According to r2SCAN+rVV10, orthorhombic antimony trisulfide has a cell volume per atom of 24.7 Å³/atom. In experiments on it, the volume is 24.37 Å³/atom (diffraction). According to DFT (r2SCAN), Mn₃CoSi₄ (space group R3) has a cell volume per atom of 11.5 Å³/atom. According to r2SCAN+U, LiMn2(PO4)2·2H2O (space group P1) has a cell volume per atom of 9.9 Å³/atom. According to r2SCAN+rVV10, calcium plumbate (Ca₂PbO₄) (space group Pbam) has a cell volume per atom of 13.7 Å³/atom. As measured, it has a volume of 13.73 Å³/atom (diffraction). At the DFT (r2SCAN) level, NaAlH4 (space group I41/a) shows a cell volume per atom of 11.3 Å³/atom. When it is measured, the volume is 11.92 Å³/atom (diffraction). At the r2SCAN+rVV10 level, LiMgAs (space group P4/nmm) shows a cell volume per atom of 19.8 Å³/atom. At the DFT (r2SCAN) level, CaNi₄In₆ (space group P-6m2) shows a cell volume per atom of 18.6 Å³/atom. At the hybrid DFT (HSE06) level, Sr₃Co₂O₆ (space group R-3c) shows a cell volume per atom of 12.6 Å³/atom. At the r2SCAN+rVV10 level, MgCd₂S₃ (space group Cmc2₁) shows a cell volume per atom of 24.1 Å³/atom. According to DFT (r2SCAN), MnNi₂ (space group Cmmm) has a cell volume per atom of 11.5 Å³/atom. At the DFT (r2SCAN) level, Sc₂FeIr₅B₂ (space group P4/mbm) shows a cell volume per atom of 13.3 Å³/atom. As measured, it has a volume of 13.30 Å³/atom (diffraction). According to r2SCAN+rVV10, Sr₃P₄ (space group Fdd2) has a cell volume per atom of 25.7 Å³/atom. Experiment gives it a volume of 25.90 Å³/atom (diffraction). At the r2SCAN+rVV10 level, CoGa₂ (space group I4/mcm) shows a cell volume per atom of 13.9 Å³/atom. At the DFT (r2SCAN) level, Th₂SnN₂ (space group I4/mmm) shows a cell volume per atom of 23.5 Å³/atom. According to r2SCAN+rVV10, In₇Te (space group Fm-3m) has a cell volume per atom of 27.4 Å³/atom. At the DFT (r2SCAN) level, MgTi3N4 (space group Cmmm) shows a cell volume per atom of 9.5 Å³/atom. According to DFT (PBEsol), V₂GaN MAX phase has a cell volume per atom of 11.4 Å³/atom. At the r2SCAN+rVV10 level, La₂NiGa (space group Amm2) shows a cell volume per atom of 24.6 Å³/atom. At the DFT (r2SCAN) level, MgRh₂Si (space group Fm-3m) shows a cell volume per atom of 13.2 Å³/atom. At the DFT (r2SCAN) level, HfTa2B4 (space group Immm) shows a cell volume per atom of 10.6 Å³/atom. At the DFT (r2SCAN) level, Ba3LaH8 (space group Pm-3m) shows a cell volume per atom of 19.1 Å³/atom. At the r2SCAN+U level, FeSbO3 (space group Pnma) shows a cell volume per atom of 11.8 Å³/atom. According to r2SCAN+rVV10, SrScPt (space group P4/nmm) has a cell volume per atom of 26.7 Å³/atom. At the DFT (r2SCAN) level, Fe₃Ir (space group P-6m2) shows a cell volume per atom of 12.9 Å³/atom. According to r2SCAN+rVV10, Mg₂Cd₂Te₃Se (space group C2) has a cell volume per atom of 32.1 Å³/atom. According to DFT (r2SCAN), TaRu3 (space group Pm-3m) has a cell volume per atom of 14.5 Å³/atom. At the DFT (r2SCAN) level, Sc₆TeO₁₂ (space group R-3) shows a cell volume per atom of 11.4 Å³/atom. At the r2SCAN+rVV10 level, arsenic pentaselenide (As₂Se₅) (space group Fdd2) shows a cell volume per atom of 30.6 Å³/atom. At the hybrid DFT (HSE06) level, Li5TiAs3 (space group C2/c) shows a cell volume per atom of 18.0 Å³/atom. According to r2SCAN+U, GaMoF₆ (space group R-3) has a cell volume per atom of 12.7 Å³/atom. According to r2SCAN+U, MnP3O9 (space group Cc) has a cell volume per atom of 12.2 Å³/atom. In the lab, MnP3O9 (Pccn) shows a volume of 12.66 Å³/atom (diffraction). At the r2SCAN+rVV10 level, Hg₃Se₂Cl₂ (space group I2₁3) shows a cell volume per atom of 26.5 Å³/atom. Experiment gives it a volume of 26.56 Å³/atom (diffraction).